Simulation summary

Sc2GeSiO7 [C2/m, No. 12], C2/m order with 0% unlike pairs
functional: PBEsol
average volume per atom: 12.0 Å³/atom

PbHf2W2S6 [P4/mmm, No. 123]
functional: PBEsol
ΔH_f: -0.71 eV/atom

NaLiFe2As2 [P4mm]
functional: MS2
electronic DOS in a window of about ±0.2 eV centered on the Fermi energy: 0.507 states/eV per atom

CoPd [P-6m2], on the lattice of CoFe
functional: PBE
total magnetic moment per atom: 1.02 Bohr magnetons per atom
expt.: unstrained CoPd (phase not stated): saturation moment per atom 1.16 μB

rock-salt NbC [Fm-3m, No. 225]
functional: PBEsol
elastic tensor component C44: 171.3 GPa
Voigt-Reuss-Hill Poisson ratio ν_VRH: 0.227
longitudinal sound velocity v_l (polycrystalline): 8.759 km/s
transverse sound velocity v_t of the polycrystalline aggregate: 5.205 km/s
θ_D^el: 772.0 K
expt.: C44 150 GPa (rock salt, single crystal), Poisson's ratio 0.21 (fcc), Debye temperature 761 K (calorimetric, per gram-atom of alloy, low-temperature heat capacity)

W4SeTe7 [P3m1, No. 156]
functional: LDA
remark: doubtful
average electron effective mass: 0.46 m_0

LaPdBiSb [P4/nmm], on the lattice of LaAgBiSb
functional: PBE
electronic DOS in a window of about ±0.2 eV centered on the Fermi energy: 0.745 states/eV per atom

Co2Ni2GeSi3 [Pm, No. 6]
functional: SevenNet-0 (machine-learned potential)
remark: without LO-TO splitting
highest optical phonon frequency at Γ: 374 cm-1

Zn2SeTe [P3m1, No. 156]
functional: PBE
calculated density: 5.285 g cm⁻³
mean nearest-neighbor separation: 2.533 Å
a-axis length: 4.208 Å
c: 6.911 Å
avg. NN distance at the Zn site (4 neighbors): 2.584 Å

Li3Ti2Ir3B [R3m, No. 160]
functional: PET-OMat-S (machine-learned potential)
elastic tensor component C44: 32.39 GPa

HfZrCl8 [P2, No. 3]
functional: optB88-vdW
average volume per atom: 26.6 Å³/atom

Mo3VS8 [Pmm2, No. 25], -0.5% biaxial strain in the (010) plane
functional: PBE+D3(BJ)
electronic DOS in a window of about ±0.4 eV centered on the Fermi energy: 0.244 states/eV per atom
elastic strain energy: 0.653 meV atom⁻¹
direction-averaged in-plane stress σ_ip (positive for tension): -1.312 GPa

L12 NiAu3 [Pm-3m], +3% uniaxial strain along [110], other dimensions held
functional: PBE
remark: doubtful
electronic DOS in a window of about ±0.2 eV centered on the Fermi energy: 0.657 states/eV per atom
Fermi-surface average of v_F: 4.697 10⁵ m/s

MnNbO4 [Cmmm, No. 65]
functional: PBE
remark: not the ground state
average volume per atom: 11.7 Å³/atom

TaSTe, two-dimensional (2D) nanosheet, +2% biaxial strain in its plane
functional: PBE
remark: doubtful
WF: 4.18 eV

TiSiO4 [F-43m, No. 216]
functional: PBE
average volume per atom: 20.9 Å³/atom

WMoRh6 [P-6m2]
functional: MACE-MPA-0 (machine-learned potential)
average volume per atom: 14.3 Å³/atom

Ga2AlAs3 [Cm, No. 8]
functional: HSE06@PBE
calculated energy gap: 1.50 eV

SnGe3 [R3m], -1% biaxial strain in the (11-20) plane
functional: LDA
electronic DOS in a window of about ±0.2 eV centered on the Fermi energy: 0.069 states/eV per atom

α-Bi2O3 [P21/c, No. 14]
functional: r2SCAN
a-axis length: 5.882 Å
c: 7.498 Å
calculated density: 9.305 g cm⁻³
mean nearest-neighbor separation: 2.159 Å
∠(a, c) of the conventional cell: 112.8 °
shortest Bi–X distance (X any atom): 2.133 Å
expt.: a = 5.849, b = 8.164, c = 7.504 Å (alpha, monoclinic, 300 K, synchrotron powder XRD, on the paper's own axes), density 9.2 g/cm³ (α, directly measured density)

InAlN2 [P3m1, No. 156], on the lattice of GaAlN2
functional: GW (G₀W₀@PBE)
calculated min. direct gap: 1.776 eV
expt.: Al0.5In0.5N (alloy, wurtzite, P63mc): optical gap 2.56 eV (film, sputtered on sapphire, degenerate n-type 10^20-10^21 cm-3, Burstein-Moss shifted)

L12 MnPt3 [Pm-3m, No. 221], at 6 GPa
functional: SevenNet-l3i5 (machine-learned potential)
frequency of the lowest Γ-point optical mode (negative values denote imaginary frequencies): 113.2 cm-1

GeSiO4 [P21212, No. 18], -1.2% biaxial strain in the (100) plane
functional: HSE06@PBE
calculated min. direct gap: 5.587 eV

InGaScAlO6 [Cm, No. 8]
functional: BLYP
hole effective mass (harmonic mean over directions): 2.857 m_0

PbGeSSe [R3m, No. 160]
functional: PBEsol
calculated min. direct gap: 0.173 eV

PdAg3 [P-6m2, No. 187]
functional: EAM (force field)
Voigt–Reuss–Hill shear modulus: 34.99 GPa
E_Hill: 95.12 GPa
elastic tensor component C11: 170.1 GPa
elastic tensor component C12: 99.35 GPa
elastic tensor component C13: 71.98 GPa
elastic tensor component C33: 188.3 GPa

Hf2N2S [Immm, No. 71]
functional: PBEsol
frequency of the lowest Γ-point optical mode (negative values denote imaginary frequencies): 93.79 cm-1
direction-averaged optical dielectric constant: 8.030
zero-frequency electronic refractive index (directional average): 2.834

PbSn3O4, sheet, -1.2% uniaxial strain along a shortest lattice vector
functional: LDA
calculated energy gap: 2.46 eV

CoMoSi4 [Cmme, No. 67]
functional: PBE
calculated density: 5.735 g cm⁻³
mean nearest-neighbor separation: 2.447 Å
a-axis length: 4.523 Å
b-axis length: 7.727 Å
c: 8.855 Å
avg. NN distance at the Co site (10 neighbors): 2.559 Å

CoPt2NiAl4 [I4mm]
functional: LDA
total magnetic moment per atom: 0.00 Bohr magnetons per atom

LaYHf2O7 [Imma, No. 74], +0.5% biaxial strain in the (100) plane
functional: PBEsol
average volume per atom: 13.4 Å³/atom

CrVO3 [R3c, No. 161], +3% shear strain between [1-100] and [11-20]
functional: r2SCAN
electronic DOS in a window of about ±0.2 eV centered on the Fermi energy: 0.276 states/eV per atom
spin polarization ratio near the Fermi energy: -100 %
largest local spin magnetic moment μ_spin: 2.279 μB